DFT results

With PBEsol+DMFT, we obtain for BaFe2SbAs in I4mm (using the BaMn2SbAs cell parameters) a highest long-lived on-site d-electron moment in the paramagnetic (PM) phase of 0.823 μ_B, a maximum short-time (τ = 0) d-shell moment of 1.954 μ_B and a ratio of the quasiparticle effective mass to the band mass of 2.014.
Calculations on cesium bisulfide in P21/m with SG4 yield an average volume per atom of 30.3 Å3/atom.
Calculations on MnSnO3 in R-3 (on the lattice of MgSnO3) with LDA yield a DOS within ~0.2 eV of E_F of 0.314 states/eV per atom, a spin polarisation of the electronic states near the Fermi level of 99.97 % and a maximum local spin moment of 4.392 μ_B.
With HSE06, we obtain for CdSn4Te5 in I4 (remark: doubtful: it includes the strain energy of another functional's geometry) an E_form of -0.29 eV per atom.
Calculations on neodymium oxide fluoride in P4/nmm with HSE06 yield an average volume per atom of 13.1 Å3/atom. Experimentally, NdOF (R-3m) has a volume of 14.74 Å³/atom (diffraction).
With PBEsol, we obtain for SrBiBS4 in C2/m ((100) in-plane biaxial strain of -2.4%) a static dielectric constant ε_0 of 32.5.
Calculations on Zr4Ti3NbGe4 in I-42m with r²SCAN+SOC yield a DOS within ~0.4 eV of E_F of 0.696 states/eV per atom and a ΔE_mix vs. P4/nmm ZrTiGe and P4/nmm ZrNbGe of -5.025 meV atom⁻¹.
With SevenNet-l3i5 (machine-learned potential), we obtain for BaYF5 in P4/mmm (-0.75% biaxial strain in the (001) plane) an average volume per atom of 14.6 Å3/atom.